[PET-OMat-S (machine-learned potential)] LiAg2H6 [P321]: ΔE_f = 0.3 eV per atom
[r2SCAN meta-GGA] B6O [R-3m], -1.5% uniaxial strain along [0001]: V/N = 7 Å³ per atom [lab value: unstrained B6O (R-3m): volume = 7.34 Å³/atom (diffraction)]
[DFT (PBEsol)] BaHf2O5 [C2/m], +0.75% uniaxial strain along [010]: a-axis length = 18.09 Å, unit-cell parameter b = 4.110 Å, unit-cell edge length c = 9.713 Å, mass density = 8.112 g/cc, mean nearest-neighbour (NN) spacing = 2.084 Å, min. Hf–1NN distance = 1.921 Å
[r2SCAN meta-GGA] SnSi4Ge5 [Cm], +1.6% uniaxial strain along [001]: calculated min. direct gap = 0.781 eV
[r2SCAN meta-GGA] CsCl-type CoFe: density of electronic states g(E) within roughly 0.2 eV on either side of the Fermi level = 0.346 states/eV per atom, mean carrier speed at the Fermi energy = 6.629 10⁵ m/s, near-E_F spin polarization = -24.74 %, highest spin moment of any atom = 3.039 μB [lab value: ordered moment = 2.8 μB (for Fe, ordered alloy, approximate, neutron diffraction and magnetization)]
[DFT (PBEsol)] Hf4WSi5 [R-3m], at 6 GPa: density of electronic states g(E) within roughly 0.2 eV on either side of the Fermi level = 0.307 states/eV per atom
[BLYP] epsilon-iron (remark: doubtful): wavenumber of the lowest-lying optical phonon at the Brillouin zone centre (negative if imaginary) = 197.2 1/cm
[PBE+D3(BJ)] Al4PAs3 [Cm], on the lattice of Ga4PAs3: calculated min. direct gap = 1.716 eV